First-principles data

B1WC predicts that Rb3CoH6 in Fm-3m ((111) biaxial strain, ε = +1.2%) has an onset energy of strong light absorption (abs. coeff. 10/μm) of 5.628 eV, a 589 nm reflectivity of 8.018 %, a n(589 nm) of 1.790, a k (589 nm) of 0.000, a n(193 nm) of 2.189 and a k (193 nm) of 1.482.
In experiments on CaTiO3 (I4/mcm), the volume is 11.76 Å³/atom (298 K, diffraction). HSE06 gives tetragonal CaTiO3 a V/N of 11.1 Å^3/atom.
AK13 predicts that cristobalite-type GeO2 in P4_12_12 ((100)-plane biaxial strain: +2.4%, cell clamped out of plane) has a hole conductivity effective mass (directional harmonic mean) of 3.617 m_e.
MACE-MPA-0 (machine-learned potential) predicts that ordered Ta0.5Nb0.5N in P-3m1 has a V/N of 10.9 Å^3/atom.
r2SCAN predicts that HfTa2VO8 in C222 has a d_max from O to its first coordination shell of 2.194 Å.
Experiment gives GaN (P63mc) a band gap of 3.45 eV (298 K, direct). LDA gives GaN in P4_2/mnm a calculated Eg (direct) of 2.031 eV.
HSE06 predicts that HfVF6 in Fm-3m has a net spin moment of 0.38 μ_B/atom.
OFR2 predicts that LiGa6Al in P4/mmm (external pressure of 10 GPa) has a DOS near EF (about ±0.2 eV) of 0.315 states/eV per atom.